Simulation summary

Al4CoNi2Rh (Imma) by PBEsol => total magnetic moment per atom 0.1 μ_B/atom
Co2NiRu3 (P4/mmm) by LDA => total magnetic moment per atom 0.5 μ_B/atom
BiFeO6Pb2 (Fm-3m), at 7.5 GPa by PBE (remark: not the ground state; doubtful: the k-mesh, or the interpolation on it, may be too coarse) => total magnetic moment per atom 0.3 μ_B/atom
BaFe2I2P2 (Immm) by r²SCAN (remark: doubtful: the cells may differ in a second way, such as a distortion that only some of them made, so their differences needn't come from the stated change) => total magnetic moment per atom 0.4 μ_B/atom
CFeV (P3m1), +0.8% uniaxial strain along [0001] by revPBE => total magnetic moment per atom 0.5 μ_B/atom
Cl3V, 2D sheet, +2.4% biaxial strain in its plane by PBE => total magnetic moment per atom 0.5 μ_B/atom
Cu2Mg3O5 (Immm) by r²SCAN => total magnetic moment per atom 0.2 μ_B/atom
Fe7NiPt8 (Cmmm), at 16 GPa by LDA (VWN) => total magnetic moment per atom 1.4 μ_B/atom
Cs2Ni4O7 (P-31m) by PBE+U => total magnetic moment per atom 0.0 μ_B/atom
AsMn2Na2Sb (P4mm), +1.2% uniaxial strain along [110] by PBEsol => total magnetic moment per atom 0.0 μ_B/atom
Cs2MnTe2 (Ibam), -1.5% uniaxial strain along [010] by HSE06 => total magnetic moment per atom 1.0 μ_B/atom
SrCaRu2O6 (I-42m) by PBE => total magnetic moment per atom 0.4 μ_B/atom
gamma′-Co3W by optB88-vdW => total magnetic moment per atom 0.2 μ_B/atom
CuRh2O4 (Fd-3m), -0.75% uniaxial strain along [110] by PBEsol => total magnetic moment per atom 0.1 μ_B/atom
CuGeMgO6Sn (R3) by LDA => total magnetic moment per atom 0.1 μ_B/atom
Fe2Ni3Pt3 (Cmmm), at 20 GPa by PW91 => total magnetic moment per atom 1.1 μ_B/atom
MnRuPtPd (Pmmm) by LDA (remark: not the ground state) => total magnetic moment per atom 0.7 μ_B/atom
GaMn3 (Pm-3n), +1% uniaxial strain along [111] by revPBE => total magnetic moment per atom 0.7 μ_B/atom [experiment: unstrained GaMn3 (D022, I4/mmm): saturation moment per atom = 0.26 μB]
CoOs (Pm-3m) by SCAN => total magnetic moment per atom 1.0 μ_B/atom
MnAg (Pm-3m) by PBE (remark: not the ground state) => total magnetic moment per atom 2.1 μ_B/atom
Al2CoO4 spinel, on the lattice of CoNi2O4 by LDA => total magnetic moment per atom 0.4 μ_B/atom
V2Mn2InO10 (C2/m) by r²SCAN => total magnetic moment per atom 0.5 μ_B/atom
cubic perovskite SrCoO3 (Pm-3m), -2% biaxial strain in the (001) plane by PBE => total magnetic moment per atom 0.5 μ_B/atom [experiment: unstrained SrCoO3 (cubic perovskite, Pm-3m): saturation moment per atom = 0.5 μB]
Ba3O18P4V2 (P-1) by PBE+U => total magnetic moment per atom 0.0 μ_B/atom